{"compound": "B2 AlFe", "system": "ε_biax = +1.6% in the (001) plane", "method": "DFT-LDA", "density of states N(E) averaged over approximately E_F ± 0.2 eV [states/eV per atom]": 1.043, "mean carrier speed at the Fermi energy [10⁵ m/s]": 3.204, "spin polarization near the Fermi level [%]": -74.51, "largest atomic spin magnetic moment [μB]": 0.764, "E_strain [meV atom⁻¹]": 5.568, "average in-plane normal stress (+ tensile, − compressive) [GPa]": 4.544, "expt.": "unstrained AlFe (Pm-3m): ordered moment = 0 μB (for Fe)"}
{"compound": "ZnAl", "space_group": "No. 187", "method": "PBE+D3", "density of states N(E) averaged over approximately E_F ± 0.2 eV [states/eV per atom]": 0.349, "mean carrier speed at the Fermi energy [10⁵ m/s]": 14.71}
{"compound": "Ti3WSi4", "space_group": "No. 6", "system": "uniaxial strain ∥ [100]: +1%", "method": "GGA-PBEsol", "density of states N(E) averaged over approximately E_F ± 0.2 eV [states/eV per atom]": 0.559, "E_strain [meV atom⁻¹]": 1.208, "applied uniaxial stress (σ > 0 for tension) [GPa]": 2.798}
{"compound": "Fe2MoB4", "space_group": "No. 71", "system": "uniaxial strain ∥ [010]: -1.5%", "method": "r²SCAN", "density of states N(E) averaged over approximately E_F ± 0.2 eV [states/eV per atom]": 0.398, "spin polarization near the Fermi level [%]": -44.24, "largest atomic spin magnetic moment [μB]": 1.195}